GeSi5 (space group Imm2) | PBE0@PBE | calculated Eg: 1.68 eV
SnSTe (space group P3m1), sheet, 1 layer | r2SCAN+rVV10 | calculated Eg: 0.00 eV
SnHfO4 (space group P2/c) | DFT-HSE06 | calculated Eg: 4.86 eV
In2Al2SbPAs2 (space group Pm) | PW91 | calculated Eg: 0.19 eV
KCsGe2I6 (space group R3m) | HSE06@PBE | calculated Eg: 1.47 eV
Ag3Au2CuSn6 (space group R-3) | LAK | calculated Eg: 0.00 eV
Cd2STe (space group P3m1), (11-20) surface, 8.6 Å film | DFT-PBEsol | calculated Eg: 1.58 eV
wurtzite GaN (space group P6_3mc), (10-10) face, 11.0 Å thick film | DFT-PBE | calculated Eg: 1.72 eV [measured: bulk GaN (wurtzite, P63mc): band gap = 3.4 eV (optical)]
HfBa2O4 (space group I4/mmm), (001) face, 6.8 Å thick film | HSE06@PBE | calculated Eg: 3.89 eV
Al3GaP3As (space group Amm2) | DFT-PBE | calculated Eg: 1.32 eV
CoNiGeSi (space group Pmn21), (010) surface, 10.5 Å film | DFT-PBE | calculated Eg: 0.00 eV
GaLiO2 (space group P4_12_12) | DFT-r2SCAN | calculated Eg: 3.80 eV [measured: GaLiO2 (Pna21): band gap = 5.6 eV (powder, optical band gap)]
Ga3InTe2SeS (space group Cm) | PBEsol+D3(BJ) | calculated Eg: 0.34 eV
Bi3SbTe6 (space group Pm), sheet, 1 layer | HSE06@PBE | calculated Eg: 1.36 eV
L10 ZnNi, (110) face, 7.7 Å thick film | vdW-DF2 | calculated Eg: 0.00 eV
Ga2AlAs3 (space group P3m1), (11-20) face, 10.0 Å thick film | DFT-r2SCAN | calculated Eg: 1.09 eV
ZnMg3Se4 (space group Cm) | HSE06@PBE | calculated Eg: 3.05 eV
RhTi (space group P-6m2), (11-20) face, 8.6 Å thick film | DFT-PBEsol | calculated Eg: 0.00 eV [measured: bulk RhTi (phase not stated): band gap = 0 eV (a metal, no gap)]
diamond cubic Si, (111) face, H-capped slab of thickness 9.5 Å | DFT-PBEsol | calculated Eg: 1.01 eV [measured: bulk Si (cubic, Fd-3m): band gap = 1.12 eV (298 K)]
SnNiBr6 (space group R3), ultrathin sheet, 1L | DFT-PBEsol | calculated Eg: 1.18 eV
PbSe (space group Cmcm), sheet, 1 layer | DFT-PBEsol | calculated Eg: 1.29 eV [measured: bulk PbSe (NaCl type, Fm-3m): band gap = 0.26 eV (at L)]
SrCsCl3 (space group Cmcm), (110) face, 8.3 Å thick film | HSE06@PBE | calculated Eg: 6.11 eV
antifluorite Na2S | HSE06@PBE | calculated Eg: 3.51 eV
GaInS3 (space group Cc) | SCAN | calculated Eg: 1.74 eV [measured: GaInS3 (P61): band gap = 2.73 eV (imaging spectroscopic ellipsometry)]